## MoNbAl6 [No. 12]
GGA-PBEsol results
volume: 15.3 Å³ per atom

## AgCuSb [No. 216]
GGA-PBEsol results
volume: 18.9 Å³ per atom

## ordered Sc0.5In0.5N [No. 141]
r²SCAN results
volume: 12.1 Å³ per atom

## Pb3P4 [P-43m]
r²SCAN results
volume: 27.6 Å³ per atom

## ordered Cd0.25Zn0.5Hg0.25Se0.75Te0.25 [No. 8]
GGA-PBEsol results
volume: 26.7 Å³ per atom

## MgGeBi2 [I-42d]
HSE results
volume: 34.2 Å³ per atom

## NbVO5 [No. 31]
r²SCAN results
volume: 13.1 Å³ per atom

## Ba4MgSe5 [No. 166]
SevenNet-l3i5 (machine-learned potential) results
volume: 33.4 Å³ per atom

## LaRu2P2 [No. 69]
r²SCAN+SOC results
volume: 17.8 Å³ per atom

## ScAgSn [No. 186]
r²SCAN results
volume: 21.5 Å³ per atom
observed: ScAgSn (P-62m): volume = 20.94 Å³/atom (293 K, diffraction)

## BiCuSeO [No. 129]
PET-OMAD-S (machine-learned potential) results
volume: 16.9 Å³ per atom

## CaPtCN [No. 129]
r²SCAN results
volume: 13.1 Å³ per atom

## KAlSnO4 [No. 82]
PBEsol+D3(BJ) results
volume: 16.8 Å³ per atom

## SrCuRuGe2 [No. 119]
HSE results
volume: 18.9 Å³ per atom

## YIn2AlN4 [No. 82]
r²SCAN results
volume: 14.7 Å³ per atom

## ZnGeN2 [No. 166], +2% biaxial strain in the (10-10) plane
GGA-PBEsol results
volume: 9.8 Å³ per atom
observed: unstrained ZnGeN2 (Pna21): volume = 11.40 Å³/atom (diffraction)

## BePbSn2Te4 [No. 10]
PET-OMAD-S (machine-learned potential) results
volume: 28.3 Å³ per atom

## Tl2Pb2S3 [No. 12], -2% biaxial strain in the (001) plane
vdW-DF-cx results
volume: 27.5 Å³ per atom

## Nb2Co3Cu [R-3m]
GGA-PBEsol results
volume: 12.5 Å³ per atom

## Ba4RhAsCl2 [No. 10]
WC results
volume: 33.0 Å³ per atom

## CaSn3PbS5 [No. 44]
PET-MAD-S 1.6 (machine-learned potential) results
volume: 25.0 Å³ per atom

## Ti2NbGe6 [No. 21]
r²SCAN+SOC results
volume: 15.9 Å³ per atom

## ordered CdS0.25Se0.75 [No. 31], at 6 GPa
Hartree-Fock results
volume: 27.4 Å³ per atom

## KAuTe [No. 194]
rev-vdW-DF2 results
volume: 31.5 Å³ per atom
observed: volume = 30.36 Å³/atom (diffraction)

## NaH2N [No. 11]
PET-OMat-S (machine-learned potential) results
volume: 10.0 Å³ per atom
observed: NaH2N (Fddd): volume = 11.79 Å³/atom (diffraction)

## NbV2 [Fd-3m]
rMS-RPBEl results
volume: 15.1 Å³ per atom

## HfW2O8 [No. 164]
r²SCAN+D3(BJ) results
volume: 15.9 Å³ per atom

## AgInSe2O8 [No. 12]
r²SCAN results
volume: 14.6 Å³ per atom

## LiZn2ScSe4 [No. 121]
HSE results
volume: 24.6 Å³ per atom

## BeTe [No. 136], at 4 GPa
r²SCAN results
volume: 22.3 Å³ per atom

## YWN3 [Pmc21]
PET-MAD-S 1.6 (machine-learned potential) results
volume: 12.8 Å³ per atom

## SrLaZn3In [No. 156]
vdW-DF2 results
volume: 28.3 Å³ per atom